Compound	Symmetry	Case	experiment	Functional	Remark	Volume [Å³ per atom]
CaPdAuGa<sub>2</sub>	I-4m2	at 2.5 GPa	-	DFT (PBEsol)	-	18.6
NaTl2TaSe4	I-42m	-	-	PET-OMat-S (machine-learned potential)	-	30.7
Nb6MoPd	Fmmm	-	-	DFT (r2SCAN)	-	17.3
C<sub>2</sub>H<sub>6</sub>N<sub>10</sub>S<sub>2</sub>	P-1	at 6 GPa	-	r2SCAN+D3(BJ)-ATM	-	8.8
Zr5WZn2	I4/mmm	-2% biaxial strain in the (110) plane	-	DFT (r2SCAN)	-	19.4
AgCu<sub>2</sub>S<sub>2</sub>O<sub>10</sub>	C2/m	-3% uniaxial strain along [010]	-	DFT (r2SCAN)	-	11.8
Mn4P3	C2/m	-	-	DFT (PBEsol)	-	11.5
Ta<sub>2</sub>NbC<sub>3</sub>	Cmcm	-	-	DFT (PBEsol)	-	11.0
Co<sub>2</sub>NiAl<sub>2</sub>	R3m	-	-	HSE12	doubtful	12.5
Rb2MnH4	I4/mmm	-	-	DFT (r2SCAN)	not the ground state; doubtful: it relaxed to a cell whose proportions differ from the given one's by over 8%	17.3
Fe2Pd7	P-31m	-	-	EAM (force field)	-	14.1
Hg<sub>5</sub>PbS<sub>3</sub>Se<sub>3</sub>	P3m1	-	-	PET-OMat-S (machine-learned potential)	-	30.2
Al2Te3	I41md	-	-	hybrid DFT (HSE06)	-	35.9
K<sub>2</sub>TiN<sub>2</sub>	P-3m1	-2.4% biaxial strain in the (0001) plane	-	PET-OMat-S (machine-learned potential)	-	18.2
PbCdSe<sub>2</sub>	P3m1	-	-	DFT (r2SCAN)	-	33.5
Y<sub>2</sub>CN<sub>2</sub>O<sub>2</sub>	P6<sub>3</sub>/mmc	-	-	hybrid DFT (HSE06)	-	13.8
NiCu<sub>4</sub>	P4<sub>2</sub>/m	at 8 GPa	-	MACE-MPA-0 (machine-learned potential)	-	11.2
MgHgZn2Te4	Amm2	+1% biaxial strain in the (010) plane	-	CHGNet 0.3.0+D3(BJ) (machine-learned potential)	-	31.0
Rb<sub>2</sub>K<sub>2</sub>CdBi<sub>2</sub>	R-3m	+2% biaxial strain in the (10-10) plane	-	DFT (PBEsol)	-	49.2
Sc8AsPBi6	Immm	-	-	SevenNet-l3i5 (machine-learned potential)	-	25.6
C<sub>2</sub>H<sub>7</sub>N<sub>3</sub>O<sub>2</sub>	P-1	-	volume = 7.98 Å³/atom (293 K, diffraction)	r2SCAN+rVV10	-	7.6
Au<sub>4</sub>CuIn	F-43m	-	-	DFT (LDA)	-	18.1
C20H8N2S4	P21	at 1.5 GPa	C20H8N2S4 (P21) at ambient pressure: volume = 12.16 Å³/atom (298 K, diffraction)	r2SCAN+D3(BJ)	-	10.9
SrAg<sub>2</sub>GeS<sub>2</sub>Se<sub>2</sub>	P1	-1% biaxial strain in the (010) plane	-	MACE-MPA-0 (machine-learned potential)	-	24.3
WPb<sub>3</sub>S<sub>4</sub>Se<sub>4</sub>	R3m	-	-	DFT (r2SCAN)	-	31.2
Ga<sub>8</sub>N<sub>7</sub>Sb	I-42m	-	-	GFN1-xTB (tight binding)	-	14.5
Cr4N	Pm-3m	-	-	DFT (r2SCAN)	-	10.6
Pb<sub>7</sub>Se<sub>6</sub>Te	R3m	-	-	DFT (PBEsol)	-	37.4
NaSb	P2<sub>1</sub>/c	-	volume = 29.80 Å³/atom (diffraction)	DFT (PBEsol)	-	29.1
C<sub>4</sub>H<sub>10</sub>N<sub>4</sub>O<sub>2</sub>	P-1	at 1 GPa	C4H10N4O2 (P-1) at ambient pressure: volume = 8.77 Å³/atom (295 K, diffraction)	HSE06+D3	-	7.8
Mg<sub>2</sub>GaAl<sub>2</sub>	P2/m	-	-	DFT (PBEsol)	-	18.6
Mo<sub>4</sub>CrW<sub>5</sub>Co<sub>2</sub>	C2/m	-	-	DFT (r2SCAN)	-	14.9